Calculated properties

crystal  space group  system  theory  remark  result  measured
CdZn3Se4 (cadmium zinc selenide)  R3m  under biaxial strain of -2.4% in the (11-20) plane  PET-OMAD-S (machine-learned potential)  without LO-TO splitting  ω_max(Γ) 243 cm⁻¹  -
BaCa2LaNi  P4/mmm  -  r2SCAN meta-GGA  -  density of states within about 0.4 eV of the Fermi energy 0.893 states/eV per atom; highest zone-center phonon frequency of the computed cell 179.2 cm⁻¹  -
HfZrNbN3 (hafnium zirconium niobium nitride)  P-6m2  -  HSE06 hybrid DFT  -  calculated band gap 0.00 eV  -
Hg4S2SeTe  R3m  -  Stillinger-Weber (force field)  without LO-TO splitting  ω_max(Γ) 336 cm⁻¹  -
Mg2Cd4ZnSe7 (magnesium cadmium zinc selenide)  R3m  -  r2SCAN meta-GGA  -  orientationally averaged effective hole mass (harmonic average) 0.410 m_0  -
LaZnSi (lanthanum zinc silicide)  P-6m2  under biaxial strain of +2% in the (0001) plane  DFT-LDA  -  density of states within about 0.2 eV of the Fermi energy 0.817 states/eV per atom; ⟨vF⟩ 2.941 10⁵ m/s; energy relative to the unstrained structure 10.15 meV per atom; average in-plane stress (tensile positive) 3.728 GPa  -
ullmannite-type IrBiTe  -  -  SOGGA11  -  volume 23.1 Å³/atom  -
Co2FeAl  Fm-3m  -  HSE06 hybrid DFT  -  volume 11.5 Å³/atom  -
Hf2PtSe6 (hafnium platinum selenide)  P-3m1  -  HSE06+D3(BJ)  -  enthalpy of formation -1.17 eV/atom  -
RbKNa2S2  P4mm  -  SevenNet-0 (machine-learned potential)  -  volume 27.8 Å³/atom  -
intermetallic MoRuNi2  C2/m  -  SevenNet-l3i5 (machine-learned potential)  -  volume 12.8 Å³/atom  -
Al2B3N5  Imm2  under biaxial strain of +2% in the (001) plane  r2SCAN meta-GGA  -  energy relative to the unstrained structure 9.509 meV per atom; average in-plane stress (tensile positive) 10.17 GPa  -
potassium aurate  Cmcm  under biaxial strain of +1.5% in the (001) plane  PET-OMAD-S (machine-learned potential)  -  volume 19.6 Å³/atom  unstrained KAuO2 (Pmmm): volume 15.75 Å³/atom (diffraction)
Cu2TiCl6 (copper titanium chloride)  R3  in the unit cell of Cu2SnCl6  HSE06+D3(BJ)  -  calculated minimum direct energy gap 2.159 eV  -
AlSb3S2Se4  Cm  -  r2SCAN meta-GGA  doubtful  orientationally averaged effective hole mass (harmonic average) 0.740 m_0  -
ScZr3  P4/mmm  -  r2SCAN meta-GGA  -  (ρλ)_ab 9.801 10⁻¹⁶ Ω m²; ρλ along the c-axis 13.31 10⁻¹⁶ Ω m²  -
intermetallic PdNi2Al  P4/mmm  -  rSCAN  -  density of states within about 0.2 eV of the Fermi energy 0.647 states/eV per atom; ⟨vF⟩ 3.162 10⁵ m/s; electron spin polarization in an energy window around EF -66.03 %; maximum local spin moment 0.411 μB  -
In6Sb2Se3S  Amm2  -  PET-OMAD-S (machine-learned potential)  -  highest zone-center phonon frequency of the computed cell 203.4 cm⁻¹  -
RuB2  Pmmn  -0.5% biaxial strain in the (100) plane  MACE-MPA-0 (machine-learned potential)  without LO-TO splitting  ω_max(Γ) 699 cm⁻¹  -
Ga2SnPbSe2 (gallium tin lead selenide)  R3m  -  SCAN+rVV10  doubtful: the cells may differ in a second way, such as a distortion that only some of them made, so their differences needn't come from the stated change  volume 26.0 Å³/atom  -
CsRbLi2S2  P4mm  -  SG4  -  conduction-band effective mass 0.32 m_0  -
CdPbS2 (cadmium lead sulfide)  P4/mmm  -  MS-PBEl  -  enthalpy of formation -0.38 eV/atom  -
SrLuCo4Ge4 (strontium lutetium cobalt germanide)  Cmmm  -  HSE06 hybrid DFT  -  calculated band gap 0.00 eV  -
Sr4Ir4AlSnSi2  I4mm  -  r2SCAN meta-GGA  -  density of states within about 0.4 eV of the Fermi energy 0.486 states/eV per atom; highest zone-center phonon frequency of the computed cell 365.9 cm⁻¹; alloy formation enthalpy from the P4mm parent compounds Sr2Ir2AlSi and Sr2Ir2SnSi 1.630 meV per atom  -
Ba2SrO3 (barium strontium oxide)  Immm  uniaxial strain ∥ [010]: +3%  rigid-ion Morse (force field)  -  energy relative to the unstrained structure 6.664 meV per atom; σ_uniaxial (tensile > 0) 3.437 GPa  -
SnGeS4  I-4  +4.5% biaxial strain in (100), no Poisson relaxation  r2SCAN meta-GGA  -  calculated band gap 2.49 eV  -
Ba2ScBiO6 (barium scandium bismuth oxide)  Fm-3m  -  r²SCAN+rVV10  -  conduction-band effective mass 0.54 m_0  -
Mg2CdZn2Te5 (magnesium cadmium zinc telluride)  I-4m2  -  AM05+U  -  orientationally averaged effective hole mass (harmonic average) 0.310 m_0  -
HgZn5Te6 (mercury zinc telluride)  P3m1  -  r2SCAN meta-GGA  -  calculated minimum direct energy gap 0.925 eV  -
intermetallic La2Ni2Zn  Immm  -  BEEF-vdW  -  density of states within about 0.2 eV of the Fermi energy 0.846 states/eV per atom  -
Ta2TiSi3C6  P3m1  -  r2SCAN meta-GGA  -  enthalpy of formation -0.13 eV/atom  -
In2H2O2SeS  Pm  -  r2SCAN meta-GGA  -  mean nearest-neighbor distance dNN(Se) 2.317 Å; mean nearest-neighbor distance dNN(S) 2.437 Å  -